formula & space group & case & theory & result & measured \\
\hline
tetragonal Ba1 Mn5 Sb4 & No. 119 & - & r2SCAN+rVV10 & magnetisation with spins free to turn 0.11 T; lead of the lowest order, collinear or not, over parallel spins 297 meV per magnetic atom & - \\
trigonal Cu1 Te2 Y1 & No. 156 & - & r²SCAN & static dielectric constant 16.8 & - \\
orthorhombic La1 Si1 & No. 63 & - & r²SCAN & density 5.35 g/cm³; cohesive energy 5.11 eV/atom; states at Fermi level 0.462 per eV per atom & La1 Si1 (Pnma): density = 5.43 g/cm³ (X-ray) \\
orthorhombic Br1 Hg1 I1 & No. 26 & - & r2SCAN+rVV10 & volume 35.9 Å³ per atom & - \\
triclinic I2 Pb7 Te6 & No. 1 & - & GGA-PBEsol & density 7.62 g/cm³ & - \\
tetragonal Fe1 O1 & No. 119 & - & r2SCAN+rVV10 & largest atomic moment 3.13 μB; lead of parallel spins over the best other order -50.2 meV per magnetic atom & Fe1 O1 (Fm-3m): ordered moment = 4.03 μB (for Fe, for the composition Fe₀.₉₉O, at 8 K, by neutron diffraction, on a powder) \\
hexagonal H6 Ni2 Yb1 & No. 191 & - & r²SCAN & magnetic moment 0.00 μB per atom & - \\
Li2WO4-IV & No. 15 & - & an optimally tuned hybrid (PBE-based, with a spin-orbit correction) & calculated excess of the least direct gap over the band gap, by the optimally tuned hybrid 0.11 eV & - \\
3R-AgCoO2 & - & - & r2SCAN+rVV10 & volume 10.8 Å³ per atom & - \\
tetragonal ordered Rb0.2Li0.8Br & No. 82 & - & r²SCAN & volume 28.9 Å³ per atom & - \\
tetragonal Cu4 K1 S3 & No. 123 & - & HSEsol & magnetic moment 0.00 μB per atom & - \\
Heusler ScCu2In & - & (110) surface & r²SCAN & surface energy 1.45 J/m² & - \\
orthorhombic Cr1 K2 P2 & No. 72 & - & r2SCAN+rVV10 & largest atomic moment 1.80 μB; magnetisation 0.00 T; lead of parallel spins over the best other order -40 meV per magnetic atom & - \\
trigonal O8 S2 Sc1 Tl1 & No. 164 & - & an optimally tuned hybrid (PBE-based) & tuned share of exact exchange at short range 34.9 %; spread of the Wannier function that it's tuned on 1.65 Å² & - \\
orthorhombic Ag1 Cl4 Mn1 & No. 43 & - & r2SCAN+U & formation energy -1.05 eV per atom & - \\
hexagonal B6 Hf1 Ta1 W1 & No. 187 & - & r²SCAN & formation energy -0.60 eV per atom & - \\